DFT results

r2SCAN+rVV10 run on MnCo2CuN [P4/mmm] finished: magnetization M = 1.31 μB/atom
rigid-ion Morse (force field) run on rock-salt SrO [Fm-3m], -0.5% uniaxial strain along [110] finished: volume per atom = 17.0 Å³ per atom [experiment: unstrained SrO (Fm-3m): volume = 14.99 Å³/atom (diffraction)]
HSE run on BaCaZn2Sn2 [P-3m1] (remark: without LO-TO splitting) finished: highest optical phonon frequency at Γ = 185 cm⁻¹
MACE-MPA-0 (machine-learned potential) run on Nb₄ZnC₂P [P-6m2, No. 187] finished: lowest Γ-point phonon frequency excluding acoustic modes (imaginary reported as negative) = 84.18 cm⁻¹
r²SCAN run on YFeO3 [R-3c], on the lattice of LaFeO3 finished: mean nearest-neighbor separation = 2.088 Å, average Y-site bond length (12 nearest neighbors) = 2.811 Å
rSCAN run on KSbTe₂ [R-3m, No. 166] finished: volume per atom = 35.8 Å³ per atom
r²SCAN run on SrHfO3 [Cmcm], -1.5% biaxial strain in the (001) plane finished: longest center-to-vertex distance in the Sr coordination polyhedron = 2.659 Å, strain along the (001) plane normal = 0.814 %
DSH run on Li₃Ti₃Ir₃SnSi₂ [Imm2, No. 44], +1.5% biaxial strain in the (100) plane finished: computed electronic band gap = 1.68 eV